Crystal  Symmetry  Functional  ΔEf [eV/atom]  measured
barium azide  P21/m  revPBE+D3  -0.19  formation enthalpy -22.2 kJ/mol (298 K)
Rb3Ta2AsS11  Cc  r2SCAN+rVV10, corrected for spin-orbit coupling  -1.00  -
Ga2Sn2S5  Pna21  vdW-DF-cx  -0.63  -
weissbergite (thallium antimony sulfide)  -  DFT-PBEsol  -0.33  -
ScAu2  I4/mmm  DFT-PBE  -0.83  formation enthalpy -250.2 kJ/mol (high-temperature direct synthesis calorimetry)
P-phase NaNbO3  Pbcm  DFT-r2SCAN  -2.74  formation enthalpy -2.7277 eV/atom (298 K)
penroseite (nickel diselenide)  -  OFR2  -0.29  formation enthalpy -108.9 kJ/mol (298 K, quoted from Gmelin's Handbook of Inorganic Chemistry)
L21 Ni2HfAl  -  r2SCAN-L  -0.61  formation enthalpy -232.8 kJ/mol (high-temperature direct synthesis calorimetry)